Computed values

According to HSE06, K2AgVS4 [Fddd] has a calculated band gap of 2.32 eV. According to G0W0 with spin-orbit coupling, cubic Ba1 O3 Sb1 [Fm-3m] has a calculated band gap of 1.70 eV. In experiments on it, the smallest direct gap is 2.54 eV (breathing-distorted cubic perovskite, powder, 300 K, diffuse reflectance spectroscopy). At the rev-vdW-DF2 level, monoclinic platinum tetraiodide [C2/c] shows an energy of formation of -0.10 eV per atom. Experimentally, PtI4 (phase not stated) has a formation enthalpy of -72.8 kJ/mol (298 K). At the r²SCAN level, cubic Li1 Mg1 Pt1 Si1 [F-43m] shows a volume of 14.1 Å³ per atom. At the r2SCAN+rVV10 level, rhombohedral Ca3 Ge1 Se4 [R3m] shows a net moment of 0.00 μB per atom. According to HSE06+D3, orthorhombic As1 Na1 Zn1 [Pnma] has an energy of formation of -0.54 eV per atom. At the r²SCAN level, hexagonal Ag1 Au1 Ra1 [P-6m2] (wavelength: 633, thickness: 10) shows a yellowness b* of 4, a chroma C* of 6, a share of sunlight that a flat surface absorbs of 46 %, a transmittance of daylight through a film 10 nm thick of 35 %, a width of the hyperbolic range of photon energy of 0.00 eV and a contrast of the reflectance between polarisations at 633 nm of 26 points. According to r2SCAN+rVV10 with independent particles and HSE06's gap, at 589 nm, beta-stannous tungstate has a birefringence at 589 nm, if that lies below the direct gap of 0.000 and a refractive index at 589 nm, if that lies below the direct gap of 2.18.